{"formula": "TlCuZrSe3", "sg": "Cmcm", "xc": "HSE06 hybrid DFT", "volume [Å³ per atom]": 24.3}
{"formula": "Ta3W4Mo", "sg": "P4/mmm", "xc": "PET-OMAD-S (machine-learned potential)", "volume [Å³ per atom]": 16.3}
{"formula": "SrScCuTe3", "sg": "Cmcm", "xc": "r2SCAN meta-GGA", "volume [Å³ per atom]": 28.1}
{"formula": "La3Pt2CuIn3", "sg": "P-62m", "xc": "PET-MAD-S 1.6 (machine-learned potential)", "volume [Å³ per atom]": 23.7}
{"formula": "Cu4Cd2Ge2SeSTe6", "sg": "Cm", "xc": "MACE-MPA-0 (machine-learned potential)", "volume [Å³ per atom]": 27.8}
{"formula": "PbN3Br", "sg": "Pnma", "xc": "DFT (PBEsol)", "volume [Å³ per atom]": 18.5}
{"formula": "Sb3Te2", "sg": "R-3m", "xc": "PET-OMat-S (machine-learned potential)", "remark": "doubtful: it relaxed to a cell whose proportions differ from the given one's by over 8%", "volume [Å³ per atom]": 32.3}
{"formula": "Sc2Ag2C", "sg": "R-3m", "xc": "r2SCAN meta-GGA", "volume [Å³ per atom]": 17.3}
{"formula": "SrPdSb", "sg": "P-6m2", "xc": "DFT (PBEsol)", "volume [Å³ per atom]": 26.2}
{"formula": "Li2RaGeSe4", "sg": "I-42m", "xc": "HSE06 hybrid DFT", "volume [Å³ per atom]": 26.7}
{"formula": "MoTe2", "sg": "P63mc", "xc": "r²SCAN+rVV10", "volume [Å³ per atom]": 26.1, "measured": "MoTe2 (P63/mmc): volume 24.96 Å³/atom (diffraction)"}
{"formula": "La2RhAs2", "sg": "P63/mmc", "xc": "DFT (PBEsol)", "volume [Å³ per atom]": 24.2}
{"formula": "Hg8Zn4Se6Te3S3", "sg": "Cm", "xc": "DFT (PBEsol)", "volume [Å³ per atom]": 27.1}
{"formula": "Cu2ZnIn2SeS4", "sg": "Cm", "xc": "MACE-MPA-0 (machine-learned potential)", "volume [Å³ per atom]": 22.3}
{"formula": "NaLiTe", "sg": "P4/nmm", "xc": "r²SCAN+rVV10", "volume [Å³ per atom]": 24.6, "measured": "NaLiTe (Pnma): volume 25.07 Å³/atom (diffraction)"}
{"formula": "Mg2SiO4", "sg": "Fd-3m", "xc": "SevenNet-0+D3(BJ) (machine-learned potential)", "volume [Å³ per atom]": 9.5, "measured": "volume 9.36 Å³/atom (diffraction)"}
{"formula": "FrRuF6", "sg": "R-3m", "xc": "r²SCAN+D3(BJ)", "volume [Å³ per atom]": 18.9}
{"formula": "CoPtO3", "sg": "Cmmm", "xc": "SevenNet-l3i5 (machine-learned potential)", "volume [Å³ per atom]": 11.1}
{"formula": "AlTaS4", "sg": "P2/m", "xc": "rev-vdW-DF2", "volume [Å³ per atom]": 20.2}
{"formula": "Sc2RuNi", "sg": "P4/mmm", "xc": "PET-OMat-S (machine-learned potential)", "volume [Å³ per atom]": 16.2}
{"formula": "CaAg2Zn2", "sg": "I4/mmm", "xc": "r2SCAN meta-GGA", "volume [Å³ per atom]": 20.0}
{"formula": "CaLa2Ni2", "sg": "Cmmm", "xc": "DFT (PBEsol)", "volume [Å³ per atom]": 25.4}
{"formula": "GaAl5", "sg": "P-6m2", "xc": "r2SCAN meta-GGA", "volume [Å³ per atom]": 16.2}
{"formula": "TaRu3", "sg": "P63/mmc", "xc": "PET-MAD-S 1.6 (machine-learned potential)", "volume [Å³ per atom]": 14.6}